First-principles data

We ran r2SCAN on a (010)-oriented surface of WMoGeSi3 in Amm2 (9.2 Å film) and found that its calculated energy band gap is 0.00 eV. We ran HSE06@PBE on a (11-20)-oriented surface of Cd2PI in P3m1 (10.9 Å film) and found that its calculated energy band gap is 1.75 eV. When NiTiO2Br2 in Pmm2 is calculated with LDA+U, the calculated energy band gap is 0.70 eV. When rhombohedral Bi2Se3 is calculated with HSE06, the calculated energy band gap is 0.58 eV. Experiment gives it a band gap of 0.27 eV (tetradymite, 298 K). When a (11-20)-oriented surface of cobalt copper silicide CoCuSi4 in R-3m (3.9 Å film) is calculated with PBEsol, the calculated energy band gap is 0.00 eV. We ran PBEsol on a (110)-oriented surface of Rh-Pd compound RhPd in P4/mmm (7.7 Å film) and found that its calculated energy band gap is 0.00 eV. When Cd2STe in P3m1 is calculated with r2SCAN, the calculated energy band gap is 0.44 eV. When a (10-10)-oriented surface of wurtzite AlAs (10.4 Å film) is calculated with LDA, the calculated energy band gap is 1.49 eV. Experimentally, bulk AlAs (F-43m) has a band gap of 2.16 eV (approximate). When the aluminum gallium sulfide AlGaS3 in R3c is calculated with HSE06, the calculated energy band gap is 2.43 eV. When a (100)-oriented surface of alpha-cristobalite SiO2 (7.6 Å film) is calculated with PBE, the calculated energy band gap is 5.50 eV. When bulk SiO2 (phase not stated) is measured, the band gap is 9.0 eV (indirect). When an isolated sheet of Ge2CO2 in I-4m2 (3 layers) is calculated with SCAN, the calculated energy band gap is 1.99 eV. We ran PBEsol on a (11-20)-oriented surface of VWCN in R3m (7.6 Å film) and found that its calculated energy band gap is 0.00 eV. When the yttrium scandium antimonide Y2ScSb3 in Immm is calculated with PBEsol, the calculated energy band gap is 0.00 eV. We ran HSE06@PBE on an isolated sheet of SnGeSb4Te8 in C2/m (1 layer) and found that its calculated energy band gap is 0.87 eV. We ran rev-vdW-DF2 on the scandium aluminum nitride ScAlN2 in P4/mmm and found that its calculated energy band gap is 0.71 eV. When a (100)-oriented surface of cadmium antimonide CdSb in Pbca (12.8 Å film) is calculated with r2SCAN, the calculated energy band gap is 0.82 eV. Measurements on bulk CdSb (Pbca) find a band gap of 0.46 eV.